Calculated properties

As measured, NiS (R3m) has a volume of 14.02 Å³/atom (diffraction). DFT-PBEsol gives NiS [Fm-3m] a cell volume per atom of 12.6 A^3/atom.
DFT-PBEsol predicts that Sb3N5 [Cmcm] has a cell volume per atom of 13.7 A^3/atom.
DFT-PBEsol predicts that MoTiSr3O8 [R3m, #160] has a cell volume per atom of 14.8 A^3/atom.
DFT-PBE gives SnRb2F6 [P-3m1, #164] a cell volume per atom of 18.2 A^3/atom.
DFT-PBEsol gives Ti2ZrSr2BaO9 [P-3m1, #164] a cell volume per atom of 12.8 A^3/atom.
In the lab, CuAl (C2/m) shows a volume of 14.03 Å³/atom (diffraction). DFT-PBE predicts that CuAl [R-3m, #166] has a cell volume per atom of 13.9 A^3/atom.
AM05 predicts that Ba3LiN [P63/mmc, #194] has a cell volume per atom of 37.7 A^3/atom.
DFT-PBEsol gives SnSi2Ge3 [P3m1, #156] a cell volume per atom of 23.8 A^3/atom.
PET-OMAD-S (machine-learned potential) predicts that Li3YBi2 [P-3m1] has a cell volume per atom of 22.0 A^3/atom.
DFT-PBE predicts that Y4PN3 [Pm-3m, #221] has a cell volume per atom of 16.9 A^3/atom.
DFT-PBE predicts that CuPt-ordered Ga2PAs has a cell volume per atom of 22.3 A^3/atom.
PET-MAD-S 1.6 (machine-learned potential) predicts that AlScN2 [C2/m, #12] has a cell volume per atom of 9.8 A^3/atom.
SevenNet-l3i5 (machine-learned potential) gives YScInN3 [Imm2] a cell volume per atom of 13.2 A^3/atom.
SevenNet-l3i5+D3(BJ) (machine-learned potential) gives BiSbSe3 [R3m] a cell volume per atom of 27.0 A^3/atom.
DFT-PBE gives Hf3Sc [P63/mmc, #194] a cell volume per atom of 22.7 A^3/atom.
r2SCAN+D3(BJ) predicts that TaSTe [R3m, #160] has a cell volume per atom of 23.2 A^3/atom.
DFT-PBE predicts that Cd5MgO6 [Cm, #8] has a cell volume per atom of 16.0 A^3/atom.
PET-OMAD-S+D3(BJ) (machine-learned potential) predicts that InGaAlP3 [P3m1] has a cell volume per atom of 21.3 A^3/atom.
PET-OMAD-S+D3(BJ) (machine-learned potential) predicts that ZnMgO2 [R-3m, #166] has a cell volume per atom of 9.3 A^3/atom.
rigid-ion Morse (force field) predicts that ZnMgGeO4 [Imma, #74] has a cell volume per atom of 10.2 A^3/atom.
MACE-MPA-0 (machine-learned potential) gives ScInO3 [R3c] a cell volume per atom of 12.6 A^3/atom.
DFT-PBE gives Al4PN3 [P-43m, #215] a cell volume per atom of 13.0 A^3/atom.
In experiments on ZnO (P63mc), the volume is 11.90 Å³/atom (293 K, diffraction). SevenNet-l3i5 (machine-learned potential) predicts that BCT-ZnO has a cell volume per atom of 13.0 A^3/atom.
PBE+D3(BJ) predicts that SrSbSe3 [R-3, #148] has a cell volume per atom of 31.5 A^3/atom.